Crystal, Space group, Case, Functional, Remark, Volume per atom [Å³/atom], lab value
AlB2-type titanium diboride, -, -, PW91, -, 8.6, volume 8.55 Å³/atom (diffraction)
WSSe, "P-3m1, no. 164", -, GFN1-xTB (tight binding), -, 17.9, -
L11 PtCu, -, uniaxially strained by +2% along [0001], LDA, -, 13.2, -
α-CsSnI3, Pm-3m, -0.8% uniaxial strain along [001], r2SCAN, -, 48.4, "unstrained CsSnI3 (Pnma): volume 43.59 Å³/atom (300 K, diffraction)"
NaInS2, R-3m, -, MACE-MPA-0 (machine-learned potential), -, 21.5, volume 20.76 Å³/atom (diffraction)
SrCaTi2O6, "P4/mmm, no. 123", at 8 gigapascals, PBE, -, 11.5, -
TaTi2PtSi4, "Pmmm, no. 47", -, PET-OMat-S (machine-learned potential), -, 15.0, -
copper(I) oxide, "R-3m, no. 166", -, PBEsol+D3(BJ), doubtful: it relaxed to a cell whose proportions differ from the given one's by over 8%, 17.9, Cu2O (Pn-3m): volume 12.97 Å³/atom (diffraction)
Zr2O3S, "Pmm2, no. 25", -1% equibiaxial strain in (001), PBE, -, 16.8, -
hafnium silicate, "I4_1md, no. 109", at 5 gigapascals, r2SCAN, -, 9.9, HfSiO4 (I41/amd) at ambient pressure: volume 10.73 Å³/atom (diffraction)
ordered TlI0.5Br0.5, "P4/mmm, no. 123", -, SevenNet-0 (machine-learned potential), -, 41.9, -
Nb2MoSi6, C222, -, MACE-MPA-0 (machine-learned potential), -, 14.3, -
ordered NbAs0.25P0.75, "Pmm2, no. 25", -1% equibiaxial strain in (001), PET-OMat-S (machine-learned potential), -, 16.4, -
Ag, C2/m, -2.4% biaxial strain in the (001) plane, SCC-DFTB (tight binding), -, 19.1, unstrained Ag (Fm-3m): volume 16.87 Å³/atom (diffraction)
InGaAl2Se6, "R3, no. 146", -, LAK, -, 22.7, -
Hf3NbC4, "Pm-3m, no. 221", -, rev-vdW-DF2, -, 12.1, -
AgLiTa2O6, Cmmm, -, r2SCAN, -, 11.8, -
vanadium(V) oxide, "Pbam, no. 55", at 10 gigapascals, PW91, -, 10.8, V2O5 (Pmmn) at ambient pressure: volume 12.91 Å³/atom (diffraction)
HLuO2, Pa-3, -, LAK, -, 10.3, -
ordered Zr0.5Ti0.5Cu, "Amm2, no. 38", -1.6% equibiaxial strain in (100), PBEsol, -, 15.3, -
Pb3Hg2S3Se2, R3m, -, PET-OMat-S (machine-learned potential), -, 26.0, -
Ge3SiO8, C2/m, -0.8% uniaxial strain along [100], PET-OMAD-S (machine-learned potential), -, 9.0, -
ordered Ba0.5Ca0.5F2, "R-3m, no. 166", -, PBEsol, -, 16.5, -
MnCo3, "Cmmm, no. 65", -, PBE, -, 11.3, -
BaPbV2Se6, "P-6m2, no. 187", at 6 gigapascals, PBE, -, 22.1, -
MgMn3S4, P-4m2, -, PBEsol, -, 20.1, -
ordered Sn0.4Ge0.6, "R-3m, no. 166", +1.6% equibiaxial strain in (0001), GFN1-xTB (tight binding), -, 28.1, -
Ti3W3Ir2, "Pmm2, no. 25", -2.4% equibiaxial strain in (001), MACE-MPA-0 (machine-learned potential), -, 15.0, -
ordered ZnS0.5Se0.5, "P3m1, no. 156", -, PBEsol, -, 20.7, -
CoCuIn2, "P-6m2, no. 187", at 6 gigapascals, PET-OMat-S (machine-learned potential), -, 16.2, -
Sn2CGe, "P3m1, no. 156", -, PBE, -, 22.7, -
Ga4P2AsSb, "R3m, no. 160", -, PBE, -, 23.8, -